Ba3CaF4Cl4 (space group I4mm), neutral Cl vacancy (13-fold site), 24-atom cell, from the pure elements | PET-OMat-S (machine-learned potential) | formation energy 4.5 eV
tetragonal Cd3F2Br4 (space group I4/mmm), (100) surface plane, 15.8 Å film | PET-MAD-S 1.6 (machine-learned potential) | surface energy 0.1 J/m²
LiAu3 (space group Pm-3m), (111) surface, 6.9 Å film | PBEsol | surface energy 1.0 J/m²
Si3CGe2 (space group I-4m2) | PBEsol | density of states within about 0.4 eV of the Fermi level 0.142 states/eV per atom
bulk Janus 3R-MoSSe, sheet, 2 layers | r²SCAN | mean electron effective mass 0.54 electron masses
cubic Ga3BP4 (space group P-43m) | PBEsol | Vickers hardness (empirical estimate) 9.735 GPa | longitudinal speed of sound in a polycrystal 6.785 km/s | transverse speed of sound in a polycrystal 4.001 km/s | elastic Debye temperature 506.3 K
NbWS4 (space group P-6m2), neutral W vacancy, 24-atom cell | LDA | density of states within about 0.4 eV of the Fermi level 0.675 states/eV per atom
tetragonal ZrCuSiP (space group P4/nmm), neutral interstitial phosphorus, 32-atom cell | PBEsol | largest shift of a host atom 2.055 Å
CsZr2As2 (space group I4/mmm), (100) surface, 4.5 Å film | PBE | work function 2.4 eV
TaWMo2P4 (space group Amm2) | r²SCAN | density of states within about 0.4 eV of the Fermi level 0.395 states/eV per atom
tetragonal ordered Sr0.625Ca0.375 (space group I4/mmm) | PBE | density 2.325 g/cm³ | mean distance to the nearest neighbour 4.127 Å | lattice constant a 8.277 Å | lattice constant c 11.64 Å | mean distance from Sr to its 12 nearest neighbours 4.131 Å | mean distance from Ca to its 12 nearest neighbours 4.131 Å
rock-salt TaC, (001) surface plane, 13.4 Å film | PBE | work function 3.6 eV [experimental value: work function 4.3 eV ((001) face, experiment quoted from Aizawa)]
tetragonal TiWRh2 (space group P4/mmm), molybdenum replacing tungsten, 25% Mo | r²SCAN | density of states within about 0.4 eV of the Fermi level 0.813 states/eV per atom
monoclinic TiGeSi (space group C2/c), (001) surface plane, 10.9 Å film | RPBE | work function 3.8 eV
β-KBiS2, (10-10) surface plane, 6.0 Å film | PBE+D3 (remark: doubtful: it includes the strain energy of another functional's geometry) | surface energy 1.0 J/m²
trigonal PtSSe (space group P3m1) | PBE+D3(BJ) | lattice constant a 3.675 Å | lattice constant c 18.97 Å
tetragonal Si3C (space group P-4m2), phosphorus replacing carbon, 1 in 8 | PBE | density of states within about 0.4 eV of the Fermi level 0.102 states/eV per atom
hexagonal Zr2AlN (space group P6_3/mmc), (10-10) surface plane, 8.5 Å film | r²SCAN | calculated band gap 0.0 eV
cubic NiIr3 (space group Pm-3m) | r²SCAN (remark: doubtful) | formation energy 0.1 eV per atom
hexagonal Ga2AlN3 (space group P6_3mc), lead replacing gallium (site 1 of 2), 1 in 12 | PW91 | net spin moment of the cell 0.933 μB | largest spin moment on one atom 0.124 μB
monoclinic ordered W0.5Mo0.5SSe (space group Pm), sheet, 2 layers | PBE+D3(BJ) | calculated band gap 1.0 eV [experimental value: W0.5Mo0.5SSe (alloy, P63/mmc): optical gap 1.74 eV (nanostructure, UV-Vis absorbance)]
tetragonal CoRuSi4 (space group P4/mmm) | r²SCAN (remark: doubtful: the cell and its end members may not have kept one structure) | energy of mixing from CoSi2 and RuSi2 in the Fm-3m structure -19.00 meV/atom
orthorhombic Cd3CoSe2S2 (space group Amm2) | PET-OMat-S (machine-learned potential) | formation energy -0.4 eV per atom
TiN, (110) film, about 8 Å thick, with Hf for the outermost Ti | PBE+rVV10L | work function 3.8 eV
trigonal WSeS (space group P-3m1), sheet, 3 layers | PBE+D3(BJ) (remark: doubtful) | electron affinity 3.6 eV
TaW (space group Pm-3m), neutral Ta-on-W antisite, 32-atom cell, W-rich | BLYP (remark: doubtful: it includes the strain energy of another functional's geometry) | formation energy 0.5 eV
RuAl, (110) film, about 12 Å thick | PBE | density of states within about 0.2 eV of the Fermi level 0.888 states/eV per atom
rhombohedral ordered Sc0.75Al0.25N (space group R-3m), (11-20) surface plane, 4.7 Å film | SCAN (remark: doubtful: it includes the strain energy of another functional's geometry) | surface energy 3.2 J/m²
LiF (space group Fm-3m), (001) surface, 13.7 Å film | HSE06+D3(BJ) | ionization potential 9.3 eV [experimental value: LiF (Fm-3m): ionisation energy 12 eV (approximate value, top of F 2p valence band)]
La2CeIr9 (space group R3m) | WC | calculated band gap 0.0 eV
BiAsO4 (space group I41/a), (001) surface, 11.9 Å film | SevenNet-0 (machine-learned potential) | surface energy 0.4 J/m²
tetragonal HfSiTe (space group P4/nmm), zirconium replacing hafnium, 25% Zr | optB88-vdW | density of states within about 0.4 eV of the Fermi level 0.227 states/eV per atom